DFT results

PBEsol predicts that sanmartinite (ZnWO<sub>4</sub>) has a formation energy of -2.00 eV/atom. Measurements on it find a formation enthalpy of -2.126 eV/atom (298 K, Kubaschewski's thermochemical tables).